According to RPBE, C15 ScNi₂ has a site-resolved spin magnetic moment of Sc of 0.00 μ_B and a site-resolved spin magnetic moment of Ni of 0.00 μ_B.
According to revPBE+D3, cubic Laves phase ScCo₂ has a site-resolved spin magnetic moment of Sc of 0.21 μ_B and a site-resolved spin magnetic moment of Co of 1.01 μ_B.
According to r²SCAN0, α-Sc has a site-resolved spin magnetic moment of Sc of 0.49 μ_B.
According to r²SCAN0, Sc₂Co (I4/mcm, No. 140) has a site-resolved spin magnetic moment of Sc of 0.45 μ_B and a site-resolved spin magnetic moment of Co of 1.83 μ_B.
At the vdW-DF2 level, hexagonal Sc₃In (P6₃/mmc, No. 194) shows a site-resolved spin magnetic moment of Sc of 0.32 μ_B. In experiments on it, the ordered moment is 0.051 μB (for Sc, magnetisation).
According to DFT-PBEsol, MgZn2-type ScFe₂ has a site-resolved spin magnetic moment of Sc of 0.28 μ_B and a site-resolved spin magnetic moment of Fe of 1.47 μ_B.